Simulation summary

Q: What does HSE06@PBE give for rock-salt zinc monoxide (under biaxial strain of +3% in the (001) plane)?
A: The calculated smallest direct gap is 3.124 eV.
When unstrained ZnO (P63mc) is measured, the band gap is 3.37 eV (powder, 10 K, photoluminescence).

Task: estimate the DFT-LDA result for InBN2 (Cm) (+3% uniaxial strain along [010], other dimensions held).
Answer: calculated smallest direct gap 0.411 eV

Q: What does HSE give for HfO2 (hafnium(IV) oxide) (Pa-3)?
A: The calculated smallest direct gap is 6.172 eV.
In the lab, HfO2 (phase not stated) shows a smallest direct gap of 5.9 eV.

Task: estimate the GGA-PBEsol result for the mercury cadmium zinc sulfide HgCd2Zn2S5 (R3m) (under biaxial strain of +2% in the (0001) plane).
Answer: calculated smallest direct gap 0.564 eV